A Mo dopant on a Bi site in Bi2SY3 in P-3m1, trigonal (1 in 8) was studied in GGA-PBEsol, where its density of states within about 0.4 eV of the Fermi energy equals 0.457 states/eV per atom.
PdGa3 in Cmcm was studied in MS1, where its density of states within about 0.2 eV of the Fermi energy equals 0.235 states/eV per atom.
AsP3 in Pm, monoclinic was studied in r2SCAN+D3(BJ), where its cell volume per atom equals 20.1 Å³ per atom.
Within GGA-PBEsol, a Cu dopant on a Ca site in monoclinic CaGe2O5 (1 in 4) is found to have a calculated widest band gap in the vicinity of the Fermi level of 1.510 eV and a calculated energy gap between occupied and unoccupied states of 0.600 eV.
Within PBEsol+DMFT, Al4Co6TiW in Pmmm, orthorhombic is found to have a calculated energy gap of 0.00 eV.
Within PBEsol+U, Cu substituting for Mo in scheelite-type SrMoO4 in I41/a (1 in 4) is found to have a total spin magnetic moment of the cell of 3 μB and a maximum atom-resolved spin moment of 0.576 μB.
Within LDA, AuRu2Y3 (110) in P4/mmm, tetragonal (4.8 Å film) (remark: doubtful: it includes the strain energy of another functional's geometry) is found to have a surface energy per unit area of 1.54 J/m2.
A Ge dopant on an Al site (next to 4 As) in Al4As5Ga2Sb in R3, rhombohedral (1 in 16) was studied in GGA-PBEsol (remark: doubtful), where its total spin magnetic moment of the cell equals 0.209 μB and its maximum atom-resolved spin moment equals 0.024 μB.
Cu8Pt (001) in I4/mmm, tetragonal (3.6 Å film) was studied in GGA-PBEsol (remark: doubtful), where its density of states within about 0.2 eV of the Fermi energy equals 0.319 states/eV per atom.
Within rev-vdW-DF2, a Cd dopant on a Si site in 1T-silicon ditelluride (1 in 9) (remark: doubtful) is found to have a density of states within about 0.4 eV of the Fermi energy of 0.443 states/eV per atom.
Co3NiPt3 in R3m, rhombohedral was studied in EAM (force field), where its min. optical phonon freq. at Γ (imag. as negative) equals 38.50 cm-1.
Within MACE-MPA-0 (machine-learned potential), a neutral Ge vacancy defect in Ge2SiTi5 in Fmmm, orthorhombic (32-atom cell, from the pure elements) is found to have an energy of formation of 2.78 eV.
A Cd dopant on an In site in Cl4HgIn2Pb in C2/m, monoclinic (1 in 6) was studied in HSE (remark: doubtful: it relaxed to a cell whose proportions differ from the given one's by over 8%), where its ΔE_sub equals 0.84 eV.
S substituting for O in AuO in I41/a (1 in 16) was studied in HSE, where its calculated widest band gap in the vicinity of the Fermi level equals 1.174 eV and its calculated energy gap between occupied and unoccupied states equals 1.174 eV.
AgInSr in P-62m, hexagonal was studied in r²SCAN, where its length of lattice vector a equals 7.955 Å, its lattice parameter c equals 4.463 Å, its density equals 6.321 g/cm3, its mean nearest-neighbour distance equals 3.085 Å and its shortest interatomic distance d_min equals 2.941 Å.
Within HSE06+D3(BJ), ordered In0.5Ga0.5GeTe3 in P312, trigonal is found to have a formation enthalpy of -0.20 eV/atom.
IrNi7GeSi7 in Pm was studied in HSE, where its density of states within about 0.4 eV of the Fermi energy equals 0.199 states/eV per atom.
A (110) film of CuLaRuY (about 7 Å thick, with Ag for the outermost Cu) was studied in HSE, where its density of states within about 0.2 eV of the Fermi energy equals 0.642 states/eV per atom.
Within HSE, Cu4SnSr in F-43m, cubic is found to have a calculated widest band gap in the vicinity of the Fermi level of 0.417 eV and a calculated energy gap between occupied and unoccupied states of 0.417 eV.
N2Ti3V in Imma, orthorhombic was studied in PBEsol+DMFT, where its maximum dynamically screened moment of a d shell in the paramagnetic state equals 0.264 μB, its largest instantaneous d-shell moment m_inst equals 1.919 μB and its quasiparticle mass enhancement equals 1.257.
Within PBEsol+DMFT, rhombohedral lanthanum ferrite is found to have a maximum dynamically screened moment of a d shell in the paramagnetic state of 4.638 μB and a largest instantaneous d-shell moment m_inst of 4.670 μB.
Within GGA-PBEsol, a C dopant on a N site in GeInN2Ti4 in P-6m2, hexagonal (1 in 8) is found to have a ΔE_sub of 1.62 eV.
Within r²SCAN, lead hafnate (010) in P2_1/m, monoclinic (10.3 Å film) is found to have a calculated energy gap of 3.18 eV. As measured, bulk PbHfO3 (perovskite, Pbam) has a band gap of 3.4 eV (optical measurement).
A Na dopant on a Zn site in chalcopyrite zinc germanium arsenide (1 in 8) was studied in r²SCAN, where its ΔE_sub equals 1.40 eV.
Within PBEsol+D3(BJ), PdSnU (10-10) in P6_3/mmc, hexagonal (4.3 Å film) is found to have a total magnetic moment per atom of 1.00 μB/atom.
Within HLE17, the (100) surface of Hf2Rh2Au in P4/mbm (11.0 Å film) is found to have a work function Φ of 4.15 eV.
Within r²SCAN, H substituting for N (site 1 of 3) in HfNb2N3 in P-6m2 (1 in 24) is found to have a length of lattice vector a of 3.024 Å, a lattice parameter c of 16.60 Å, an average distance from the dopant site to its 6 nearest neighbors of 2.232 Å and a volumetric strain based on volume per atom of 0.038 %.
Within HSE, Ta2NbWCo2 in Fmm2 is found to have a calculated energy gap of 0.00 eV.
Within r²SCAN, Sb substituting for Te (next to 1 Pt and 2 V) in a sheet of PtV2Te6 (1 in 18) is found to have a density of states within about 0.4 eV of the Fermi energy of 0.451 states/eV per atom, a degree of spin polarisation around EF of 38.69 % and a maximum atom-resolved spin moment of 1.976 μB.
Within LDA, a F dopant on an O site (site 1 of 2) in MoO6Sn2 in P4_2/mnm, tetragonal (1 in 24) (remark: doubtful: the moment doesn't fit the electron count, so bands are partly filled on this k-mesh) is found to have a calculated energy gap between occupied and unoccupied states of 0.000 eV.
Within MS0, a neutral Ti vacancy defect in FeIrTi2 in P4/mmm, tetragonal (32-atom cell, from the pure elements) (remark: doubtful: it includes the strain energy of another functional's geometry) is found to have an energy of formation of 2.88 eV.
Within r²SCAN, Sr3NiAu in C2/m is found to have a calculated energy gap of 0.00 eV.